Calculated properties

r2SCAN predicts that an Al atom occupying a Sn lattice site (Al_Sn) in La₂Pt₃Sn [P6₃/mmc] (1 in 6) has an electronic DOS in a window of about ±0.4 eV centered on the Fermi energy of 0.652 states/eV per atom.
HSE06 predicts that Y₂IrNi [Fm-3m] has an electronic DOS in a window of about ±0.4 eV centered on the Fermi energy of 0.423 states/eV per atom.
HISS gives a neutral vacancy on the Hf sublattice (V_Hf) (3-fold site) in Hf₄SiC₂ [P2₁/m] (28-atom cell) an electronic DOS in a window of about ±0.4 eV centered on the Fermi energy of 0.311 states/eV per atom.
HISS gives Ni an electronic DOS in a window of about ±0.4 eV centered on the Fermi energy of 0.645 states/eV per atom, a spin polarization ratio near the Fermi energy of -78.50 % and a largest local magnetic moment (spin contribution) of 0.965 Bohr magnetons. As measured, it has an ordered moment of 0.62 μB (for Ni, neutron scattering).
HSE06 gives YIrO₄ [P2₁/c] an electronic DOS in a window of about ±0.4 eV centered on the Fermi energy of 0.338 states/eV per atom.
BEEF-vdW predicts that Bi substituting for V in VCo3 [Pm-3m] (1 in 8) has an electronic DOS in a window of about ±0.4 eV centered on the Fermi energy of 1.168 states/eV per atom.
PBEsol predicts that a Cl atom occupying a Te lattice site (Cl_Te) in a sheet of Sc₂PTe₂ (7.14% Cl) has an electronic DOS in a window of about ±0.4 eV centered on the Fermi energy of 0.442 states/eV per atom.
r2SCAN predicts that CoPt₅ [Amm2] has an electronic DOS in a window of about ±0.4 eV centered on the Fermi energy of 0.966 states/eV per atom, a spin polarization ratio near the Fermi energy of -17.30 % and a largest local magnetic moment (spin contribution) of 2.333 Bohr magnetons.